* cubic NNd₃Pb in Pm-3m, #221: r2SCAN volume 26.0 Å³ per atom
* hexagonal CsGe₂KPd in P-6m2, #187, (10-10) in-plane biaxial strain of +1%: r2SCAN volume 43.0 Å³ per atom
* orthorhombic C₃Si₂Zr in Imm2, #44, uniaxial strain ε = +3% along [010]: HSE06 volume 12.2 Å³ per atom
* CsBeBr3 in C2/m: r2SCAN volume 33.7 Å³ per atom
* stannite Ag₂GeS₄Zn: r2SCAN volume 21.4 Å³ per atom
* trigonal CMoN₅Ta₅ in P3m1, #156: SevenNet-0 (machine-learned potential) volume 10.9 Å³ per atom
* La2PtPdP2 in P-6m2: mBEEF volume 20.8 Å³ per atom
* trigonal GeSi₂ in P-3m1, #164, pressurized to 0.5 GPa: optB88-vdW volume 21.4 Å³ per atom
* Sr2Ge4Te5S in C2/m: HSE06 volume 29.0 Å³ per atom
* tetragonal CdHg₂O₄Zn in I-42m, #121: r2SCAN volume 15.7 Å³ per atom
* tetragonal ILaO₄Sb₂ in P4/mmm, #123: LDA volume 17.4 Å³ per atom
* Na2Hg2TeSe in C2/m: r2SCAN volume 31.1 Å³ per atom
* HfRuI6 in P-31m, -1.5% biaxial strain in the (0001) plane: PET-MAD-S 1.6+D3(BJ) (machine-learned potential) volume 33.9 Å³ per atom
* triclinic AgBrI₅Sr in P1, #1: SOGGA volume 39.8 Å³ per atom
* InGaAl2P4 in P-4m2: GFN1-xTB (tight binding) volume 22.7 Å³ per atom
* rock salt BaO: SevenNet-l3i5 (machine-learned potential) volume 22.1 Å³ per atom
* cubic F₆FeNb in Fm-3m, #225, (001) in-plane biaxial strain of -1%: r2SCAN volume 15.7 Å³ per atom; vs measured: unstrained F6FeNb (R-3): volume = 14.92 Å³/atom (diffraction)
* SbNbO4 in Cmc21: r2SCAN volume 13.9 Å³ per atom; vs measured: SbNbO4 (Pna21): volume = 13.47 Å³/atom (diffraction)
* rhombohedral Cd₂Mg₂SeTe₃ in R3m, #160: PBEsol volume 32.0 Å³ per atom
* monoclinic AlInTe₃ in C2/m, #12: rVV10 volume 34.4 Å³ per atom
* orthorhombic GaIn₂Sb₃ in Cmc2₁, #36: r2SCAN volume 33.0 Å³ per atom
* KLi2As in R3m: HSE06 volume 25.4 Å³ per atom
* monoclinic As₂Cr in C2/m, #12, uniaxial strain ε = +1.5% along [001]: OFR2 volume 15.1 Å³ per atom
* trigonal CaMg₂Sb₂ in P-3m1, #164: LDA volume 26.8 Å³ per atom; vs measured: volume = 28.51 Å³/atom (diffraction)